Simulation summary

r2SCAN+rVV10 with HSE06 band edges run on InAsS₄ (I4̄, #82), Sn_In, under the most favorable growth conditions for the defect (remark: further charges may be stable) finished: formation energy with Fermi level in mid gap = 0.60 eV
r²SCAN run on D03 Ta₃W, (110) surface plane, Ta₃W termination above Ta₃W finished: surface energy = 2.8 J/m2
r²SCAN run on bixbyite In₂O₃, migration of the Sn_In–Vac_In pair, charge state -2 finished: migration barrier (in all three dimensions) = 2.75 eV, top of the highest hop in which the guest moves = 2.75 eV
r2SCAN with HSE06 band edges run on CsNbB₂O₆ (Pmn2₁, #31), Vac_Cs (remark: further charges may be stable) finished: transition level above valence band (0/-1) = 1.23 eV, transition level below conduction band (0/-1) = 3.59 eV
r2SCAN with HSE06 band edges run on SrCaSi (Pnma, #62), Hᵢ, under the most favorable growth conditions for the defect (remark: further charges may be stable) finished: formation energy with Fermi level at valence band top (charge +1) = 0.28 eV, formation energy with Fermi level at valence band top (charge -1) = 1.21 eV
DD-RSH-CAM run on BaAg2SnSe4 (I222), N on Se's site finished: transition level above valence band (0/-1) = 0.03 eV, transition level below conduction band (0/-1) = 1.26 eV
r²SCAN run on Ir₃Si₇ (Im3̄m, #229), (110) surface plane, IrSi termination above Si and, on the other side, Si termination above IrSi₂ finished: mean surface energy = 1.87 J/m², mean tensile surface stress averaged over directions = 0.3 N/m
HSE06 run on LiGaBr₄ (P2₁/c, #14), (010) surface plane, 2 Br (out of GaBr₃) termination above GaBr (out of GaBr₃), Br, Li, Li, Br and GaBr₃, from the bulk band edges finished: electron affinity = 3.3 eV
r2SCAN+rVV10 with HSE06 band edges run on Zn(N₃)₂ (P2₁/c, #14), P_N, reduced coordinates (0.41, 0.57, 0.82), position 4e finished: zero phonon line (hole capture at charge -1) = 2.67 eV, relaxation energy (hole capture at charge -1) = 1.12 eV, mean phonon energy (hole capture at charge -1) = 77 meV, classical barrier to nonradiative capture (hole capture at charge -1) = 0.54 eV, emission peak if radiative (hole capture at charge -1) = 1.55 eV, emission width at 300 K (hole capture at charge -1) = 0.73 eV
r2SCAN+rVV10 with HSE06 band edges run on zincblende CdSe, Se_Cd finished: emission width at 300 K (electron capture at charge +1) = 0.37 eV
r2SCAN with HSE06 band edges run on Bi₁₄Mo₅O₃₆ (C2, #5), Mo_Bi, 4c site at fractional coordinates (0.24, 0.0, 0.81), growth optimized for forming this defect (remark: further charges may be stable) finished: formation energy with Fermi level at valence band top (charge -3) = 12.91 eV
r²SCAN run on pyrochlore Lu2V2O7 (Fd-3m) finished: site moments (V) = 0.83 μB; vs experiment: ordered moment = 0.95 μB (powder, for V, 5 K, SQUID saturation moment per V)
HSE06 run on monoclinic CoC₂O₄·2H₂O, (201̄) surface plane, 2 H termination above O and CoC₂O₄, from the bulk band edges finished: electron affinity = 1.4 eV
r²SCAN run on TiSe (Pnma, #62), (100) surface plane, Se termination above 2 Ti finished: work function = 4.8 eV
HSE06 run on α-Al₂O₃, C_O–C_Al pair (remark: the host may rearrange around C_Al(-3); a level of C_Al–C_O may be missing) finished: binding energy (positive if they attract) (Fermi level at the conduction band's bottom) = 0.31 eV
r²SCAN run on CuZnCr₄Se₈ (F4̄3m, #216), (110) surface plane, half a layer of Se termination above half a layer of Cr, half a layer of Se and CuZnCr₂Se₄ finished: moment within spheres of topmost atoms (Cr) = 2.80 μB
r²SCAN run on LaNiBi (F4̄3m, #216), (110) surface plane, LaNiBi termination above LaNiBi finished: surface energy = 0.9 J/m2
HSE06 on a learned potential's paths run on wurtzite ZnSe, interstitial selenium diffusion, path: the easiest finished: migration barrier = 0.37 eV
HSE06 run on Ga₂TeS₂ (I4₁md, #109), Sᵢ finished: transition level above valence band (+2/+1) = 0.06 eV, transition level below conduction band (+2/+1) = 2.95 eV, transition level above valence band (+1/0) = 0.36 eV, transition level below conduction band (+1/0) = 2.66 eV, transition level above valence band (0/-2) = 2.57 eV, transition level below conduction band (0/-2) = 0.44 eV
r2SCAN with HSE06 band edges run on Cu2ZnSnS4 (I-42m), Mg on Cu's site finished: transition level above valence band (+1/0) = 1.14 eV, transition level below conduction band (+1/0) = 0.02 eV
r²SCAN run on ThPt2Ge2 (P4/nmm), (100) surface, ending in ThPt2Ge2 over ThPt2Ge2 finished: outer atoms move out from slab middle (Th) = -0.26 Å, outer atoms move out from slab middle (Ge) = 0.22 Å
r2SCAN+rVV10 with HSE06 band edges run on K₃Na₂SnP₃ (Cmce, #64), Vac_P, 16g site at (0.16, 0.22, 0.6) (remark: further charges may be stable) finished: zero phonon line (hole capture at charge 0) = 1.44 eV, relaxation energy (hole capture at charge 0) = 0.25 eV, mean phonon energy (hole capture at charge 0) = 25 meV, lower bound on the Huang Rhys factor (hole capture at charge 0) = 9.9, classical barrier to nonradiative capture (hole capture at charge 0) = 1.46 eV, emission peak if radiative (hole capture at charge 0) = 1.20 eV
r2SCAN+rVV10 run on La₂InBi₅ (Cmmm, #65), (010) surface plane, InBi₂ (out of InBi₃) termination above La and, on the other side, Bi (out of InBi₃) termination above La finished: mean surface energy = 0.66 J/m², mean tensile surface stress averaged over directions = 1.4 N/m
HSE06 run on baddeleyite (ZrO₂), Hf_Zr–Ca_Zr pair finished: metastable transition level above valence band (-1/-2) = 0.83 eV, metastable transition level below conduction band (-1/-2) = 4.37 eV
r2SCAN with HSE06 band edges run on Ga₈As₇P (F4̄3m, #216), O_P finished: unpaired electrons (charge +1) = 0.00, unpaired electrons (charge 0) = 1, unpaired electrons (charge -1) = 0.00
r²SCAN run on Co₂Sn₃Te₃ (R3̄, #148), (112̄0) surface plane, 2 Sn termination above 2 Te, from the bulk band edges finished: electron affinity = 4.1 eV
r²SCAN run on monoclinic Ga₂Se₃, pair of Ga_Se and Se_Ga antisite defects, charge: 0 finished: energy to exchange two nearby atoms = 3.76 eV
HSE06 run on Na₃SbO₃ (I4̄3m, #217), Mg_Na (remark: further charges may be stable) finished: transition level above valence band (+1/0) = 3.34 eV, transition level below conduction band (+1/0) = 0.75 eV
r2SCAN+rVV10 with HSE06 band edges run on ScSbSe₃ (R3m, #160), Sbᵢ (remark: further charges may be stable) finished: zero phonon line (hole capture at charge -2) = 0.75 eV, relaxation energy (hole capture at charge -2) = 0.26 eV, mean phonon energy (hole capture at charge -2) = 17 meV, classical barrier to nonradiative capture (hole capture at charge -2) = 0.23 eV, emission peak if radiative (hole capture at charge -2) = 0.49 eV, emission width at 300 K (hole capture at charge -2) = 0.28 eV
HSE06 run on zinc-blende ZnS (F-43m), Ag on Zn's site next to interstitial H finished: transition level above valence band (+1/0) = 0.07 eV, transition level below conduction band (+1/0) = 3.30 eV, transition level above valence band (0/-2) = 3.01 eV, transition level below conduction band (0/-2) = 0.36 eV
r2SCAN+rVV10 with HSE06 band edges run on MgCd2Se2S (Cmc21), Pm on Cd's site, in the growth that favours it most finished: formation energy with Fermi level at valence band top (charge +1) = -0.76 eV, formation energy with Fermi level at valence band top (charge 0) = 1.67 eV, formation energy with Fermi level at valence band top (charge -1) = 4.85 eV
r2SCAN with HSE06 band edges run on PrHo3S6 (P21/m), Ho vacancy, site 2e at 0.44 0.25 0.33, in the growth that favours it most (remark: further charges may be stable) finished: formation energy with Fermi level at valence band top (charge +3) = 1.78 eV, formation energy with Fermi level at valence band top (charge +2) = 1.66 eV, formation energy with Fermi level at valence band top (charge +1) = 1.69 eV, formation energy with Fermi level at valence band top (charge -1) = 3.18 eV, formation energy with Fermi level at valence band top (charge -3) = 5.23 eV